| Crystal | Space group | System | Functional | Remark | Result | measured |
|---|---|---|---|---|---|---|
| CdZnGe4O10 | Amm2 | -0.8% biaxial strain in the (001) plane | HSE06 | - | calculated smallest direct gap 3.056 eV | - |
| B2 LuIr | - | +1% (001) biaxial strain | MS2 | - | volume 18.3 Å³ per atom | unstrained LuIr (Pm-3m): volume = 18.46 Å³/atom (diffraction) |
| orthorhombic MgHf2O5 | Cmcm | +1% (010) biaxial strain | PBEsol | doubtful | mean electron effective mass 1.52 electron masses | - |
| orthorhombic TiPtSi | Pnma | +2% biaxial strain parallel to (010), zero out-of-plane strain | PET-MAD-S 1.6 (machine-learned potential) | without LO-TO splitting | highest zone-center phonon frequency 398 cm⁻¹ | - |
| tetragonal CrTaC2 | P4/mmm | in the unit cell of VTaC2 | PET-OMat-S (machine-learned potential) | - | elastic constant C44 120.1 GPa | - |
| tetragonal TiS2 (titanium disulfide) | I-42d | - | MACE-MPA-0 (machine-learned potential) | - | volume 27.4 Å³ per atom | TiS2 (C2/m): volume = 39.12 Å³/atom (diffraction) |
| tetragonal LiAuPbN2 | P-4m2 | - | PBEsol | - | density 9.844 g/cm³; mean distance to the nearest neighbour 2.280 Å; lattice constant a 3.889 Å; lattice constant c 4.898 Å; mean distance from the Au site to its 6 nearest neighbours 2.369 Å | - |
| 4H-tin disulfide | - | - | GW (G0W0 from PBE) | - | calculated smallest direct gap 2.233 eV | SnS2 (P-3m1): smallest direct gap = 2.88 eV (optical measurement) |
| trigonal HfNbAlC | P-3m1 | ε_[0001] = +3%, uniaxial | r2SCAN | - | volume 15.8 Å³ per atom | - |
| orthorhombic HfVO2S2 | Cmmm | 16 GPa | PBEsol | - | density of states within about 0.2 eV of the Fermi level 0.600 states/eV per atom; spin polarisation near the Fermi level 82.47 %; largest spin moment on one atom 0.881 μB | - |
| orthorhombic GeSiO4 | Cmmm | ε_[010] = +3%, uniaxial | PET-MAD-S 1.6 (machine-learned potential) | - | lowest optical phonon at the zone centre (negative if imaginary) 198.6 cm⁻¹ | - |
| trigonal Cd5HgS3Te3 | P3m1 | - | Stillinger-Weber (force field) | without LO-TO splitting | highest zone-center phonon frequency 347 cm⁻¹ | - |
| monoclinic MgZn3Sn2Si2N8 | C2 | ε_[100] = +1.2%, uniaxial | PET-OMAD-S+D3(BJ) (machine-learned potential) | - | energy relative to the unstrained cell 0.968 meV/atom; uniaxial stress, positive in tension 2.218 GPa | - |
| Ni2GeSi | Pmc21 | +1% biaxial strain in the (010) plane, other dimensions held | PBE | - | mean distance to the nearest neighbour 2.330 Å; shortest distance from Si to its first shell of neighbours 2.302 Å; longest distance from Si to its first shell of neighbours 2.811 Å | - |
| monoclinic ZrPtS2Se2 | P2/m | - | PBE+D3(BJ) | - | formation energy -0.88 eV per atom | - |
| rhombohedral Ti4C3N | R-3m | - | PBE | - | volume 10.0 Å³ per atom | - |